Computed values

[r²SCAN+D3(BJ)] PNO2F6 in C2/m, +2% biaxial strain in the (001) plane (remark: doubtful): lattice parameter along the a axis = 8.733 Å, lattice parameter b = 5.642 Å, unit-cell parameter c = 4.730 Å
[DFT (r2SCAN)] ScMoN2 in R-3m, #166: lattice parameter along the a axis = 3.076 Å, unit-cell parameter c = 15.40 Å, theoretical density = 6.666 g cm⁻³, average nearest-neighbour interatomic distance = 2.189 Å
[DFT (r2SCAN)] Sc7Ni2Te2 in Imm2, -1.5% uniaxial strain along [100]: lattice parameter along the a axis = 3.616 Å, lattice parameter b = 14.40 Å, unit-cell parameter c = 9.044 Å, theoretical density = 4.846 g cm⁻³, average nearest-neighbour interatomic distance = 2.705 Å, minimum distance from Ni to its nearest neighbors = 2.586 Å
[DFT (r2SCAN)] NbSi2O6 in P-31m, #162, under uniaxial strain of +0.75% in the [0001] direction: lattice parameter along the a axis = 4.622 Å, unit-cell parameter c = 4.467 Å, theoretical density = 4.924 g cm⁻³, average nearest-neighbour interatomic distance = 1.812 Å, minimum distance from Nb to its nearest neighbors = 2.077 Å, longest Nb bond length in the first coordination shell = 2.077 Å
[DFT (r2SCAN)] Hg2ZnTe3 in P-3m1: lattice parameter along the a axis = 4.213 Å, unit-cell parameter c = 10.40 Å, theoretical density = 8.820 g cm⁻³, average nearest-neighbour interatomic distance = 2.950 Å
[DFT (r2SCAN)] Ga3Al5P7As in R3m, #160: lattice parameter along the a axis = 3.882 Å, unit-cell parameter c = 76.08 Å, theoretical density = 3.190 g cm⁻³, average nearest-neighbour interatomic distance = 2.370 Å
[hybrid DFT (HSE06)] BaCu2O2 in I4_1/amd, #141, (110) plane strained biaxially by -3%: lattice parameter along the a axis = 5.805 Å, unit-cell parameter c = 9.761 Å, theoretical density = 6.004 g cm⁻³, average nearest-neighbour interatomic distance = 1.972 Å, minimum distance from O to its nearest neighbors = 1.829 Å, longest O bond length in the first coordination shell = 1.829 Å [expt.: unstrained BaCu2O2 (I41/amd): a = 5.722, c = 10.064 Å (diffraction)]
[DFT (r2SCAN)] Ag2CuAl4 in R3m, #160, (0001) plane strained biaxially by -2%: lattice parameter along the a axis = 2.832 Å, unit-cell parameter c = 45.82 Å, theoretical density = 6.059 g cm⁻³, average nearest-neighbour interatomic distance = 2.692 Å, minimum distance from Ag to its nearest neighbors = 2.785 Å, longest Ag bond length in the first coordination shell = 2.832 Å